HSE06 predicts that a neutral Cu_{i} center in NiCdRb2F6 (No. 225) (30-atom supercell) (remark: not the ground state) has a calculated largest gap near E_F of 1.347 eV, a calculated electronic gap between occupied and empty levels of 1.217 eV, a total spin moment per cell of 5 μB and a maximum site-projected spin moment of 1.775 μB.

SCAN+rVV10 gives a neutral H_{i} center in AgNa2P (No. 63) (32-atom supercell) a calculated largest gap near E_F of 0.863 eV and a calculated electronic gap between occupied and empty levels of 0.000 eV.

r²SCAN gives Hg substituting for Sb (site 1 of 3) in BiSb3S6 (P21/m) (1 in 12) a calculated largest gap near E_F of 1.166 eV and a calculated electronic gap between occupied and empty levels of 0.000 eV.

B3LYP gives a neutral Ge_{Si} center (3-fold site) in Si6C5Ge (No. 21) (72-atom supercell) a calculated largest gap near E_F of 1.654 eV and a calculated electronic gap between occupied and empty levels of 1.654 eV.

BLYP+D3 predicts that a neutral Cd_{Zn} center in ZnCd3Se2Te2 (No. 25) (32-atom supercell) has a calculated largest gap near E_F of 0.511 eV and a calculated electronic gap between occupied and empty levels of 0.511 eV.

DD-r2SCANH+SOC predicts that Mo2WS6 (No. 8) has a calculated largest gap near E_F of 1.341 eV and a calculated electronic gap between occupied and empty levels of 1.341 eV.

HISS gives a neutral V_{O} center (2-fold site) in rubidium difluoroiodate (No. 29) (24-atom supercell) a calculated largest gap near E_F of 4.856 eV and a calculated electronic gap between occupied and empty levels of 4.856 eV.

TM gives a Se_{O} center (site 3 of 3) in BiY3O3 (No. 2) (1 in every 12 substituted) a calculated largest gap near E_F of 0.210 eV and a calculated electronic gap between occupied and empty levels of 0.210 eV.

mTASK gives a neutral V_{B} center in Al2InBP4 (No. 160) (32-atom supercell) a calculated largest gap near E_F of 0.360 eV and a calculated electronic gap between occupied and empty levels of 0.000 eV.

r2SCAN0 gives Zn2Sn3MgO6 (No. 25) a calculated largest gap near E_F of 2.092 eV and a calculated electronic gap between occupied and empty levels of 2.092 eV.

DD-r2SCANH gives a neutral V_{As} center (next to 4 Ga) in Ga3InP2As2 (No. 25) (32-atom supercell) a calculated largest gap near E_F of 0.413 eV and a calculated electronic gap between occupied and empty levels of 0.000 eV.

LDA gives an Ir_{Mg} center in akimotoite (magnesium metasilicate) (1 in every 14 substituted) (remark: doubtful) a calculated largest gap near E_F of 1.947 eV. Experiment gives undoped MgSiO3 (enstatite, Pbca) a band gap of 8.8 eV (300 K, normal-incidence specular reflectance).

revTPSS predicts that an In_{Ga} center in Al2GaAs2Sb (No. 44) (1 in every 9 substituted) has a calculated largest gap near E_F of 0.994 eV and a calculated electronic gap between occupied and empty levels of 0.994 eV.

vdW-DF3-opt1 predicts that In2AgNaTe4 (No. 82) has a calculated largest gap near E_F of 0.549 eV and a calculated electronic gap between occupied and empty levels of 0.549 eV.

HSE06 predicts that a neutral V_{P} center (next to 4 S) in Tl2LaP2S7 (No. 12) (24-atom supercell) (remark: doubtful) has a calculated largest gap near E_F of 1.074 eV, a total spin moment per cell of 0.000 μB and a maximum site-projected spin moment of 0.000 μB.

HISS predicts that a N_{O} center (site 2 of 3) in MoLa2LiO6 (No. 14) (1 in every 24 substituted) (remark: doubtful: the cell may not be fully relaxed) has a calculated largest gap near E_F of 2.477 eV and a calculated electronic gap between occupied and empty levels of 2.477 eV.

HSE06 predicts that wurtzite indium monophosphide (No. 186) has a calculated largest gap near E_F of 1.564 eV and a calculated electronic gap between occupied and empty levels of 1.564 eV. In the lab, InP (P63mc) shows a band gap of 1.42 eV (nanostructure, 300 K, photoluminescence).

HSE06 gives a neutral Sr vacancy in SrLa2HfO6 (R3) (40-atom cell) a calculated largest gap near E_F of 4.745 eV, a calculated electronic gap between occupied and empty levels of 0.166 eV, a total spin moment per cell of 2 μB and a maximum site-projected spin moment of 0.374 μB.

RS-DDH predicts that a Bi_{Se} center in Ag2BeGeSe4 (No. 82) (1 in every 16 substituted) has a calculated largest gap near E_F of 0.689 eV, a calculated electronic gap between occupied and empty levels of 0.689 eV, a total spin moment per cell of 1 μB and a maximum site-projected spin moment of 0.210 μB.

r2SCAN+rVV10 gives a vanadium substitutional on Sn in orthorhombic dicadmium stannate (1 in every 4 substituted) (remark: doubtful) a calculated largest gap near E_F of 1.063 eV.

WC gives wolframite-type MgMoO4 (P2/c) a calculated largest gap near E_F of 2.567 eV and a calculated electronic gap between occupied and empty levels of 2.567 eV. In the lab, MgMoO4 (C2/m) shows an optical gap of 4.97 eV (the energy at which the edge's Urbach tails converge, from 100 to 500 K, by optical absorption, on a single crystal).

r2SCAN0 predicts that TaLaNaKO5 (No. 129) has a calculated largest gap near E_F of 6.161 eV and a calculated electronic gap between occupied and empty levels of 6.161 eV.

HSE06 gives a Sb_{Ga} center in alpha-copper(I) gallium oxide (Sb doping level: 25%) a calculated largest gap near E_F of 2.023 eV and a calculated electronic gap between occupied and empty levels of 2.023 eV. Experimentally, undoped CuGaO2 (R-3m) has a band gap of 2.55 eV (powder, optical absorption).

PBEsol predicts that a neutral V_{O} center (site 5 of 6) in BiSrNO5 (No. 1) (32-atom supercell) (remark: doubtful) has a calculated largest gap near E_F of 1.289 eV.

HSE06 gives SnAl6In2Sb7 (No. 44) (well-separated dopants) (remark: doubtful: the cells may differ in a second way, such as a distortion that only some of them made, so their differences needn't come from the stated change) a calculated largest gap near E_F of 0.928 eV.

r2SCAN+rVV10 predicts that a Mg_{Hf} center in hafnium triselenide (No. 11) (Mg doping level: 25%) has a calculated largest gap near E_F of 0.427 eV and a calculated electronic gap between occupied and empty levels of 0.427 eV. Measurements on undoped HfSe3 (P21/m) find a band gap of 1.02 eV.

LDA gives I substituting for Cl in Sr2CN2ClBr (Cm) (1 in 6) a calculated largest gap near E_F of 3.728 eV and a calculated electronic gap between occupied and empty levels of 3.728 eV.

DD-RSH-CAM gives LaOH (No. 216) a calculated largest gap near E_F of 5.695 eV and a calculated electronic gap between occupied and empty levels of 5.695 eV.

PBEsol+U predicts that B substituting for Si (site 1 of 2) in CuInSi2O6 (R3) (1 in 8) has a calculated largest gap near E_F of 1.256 eV and a calculated electronic gap between occupied and empty levels of 0.000 eV.

DD-RSH-CAM predicts that a neutral Sn_{Ge} center (site 4 of 4) in SnSi3Ge4 (No. 42) (32-atom supercell) has a calculated largest gap near E_F of 0.813 eV and a calculated electronic gap between occupied and empty levels of 0.813 eV.

HSE06 predicts that V substituting for Te in Na2SiTeO6 (R3) (1 in 4) has a calculated largest gap near E_F of 2.781 eV, a calculated electronic gap between occupied and empty levels of 1.111 eV, a total spin moment per cell of 1 μB and a maximum site-projected spin moment of 0.188 μB.

HSE06 predicts that GaIn6N7 (No. 148) has a calculated largest gap near E_F of 1.240 eV and a calculated electronic gap between occupied and empty levels of 1.240 eV.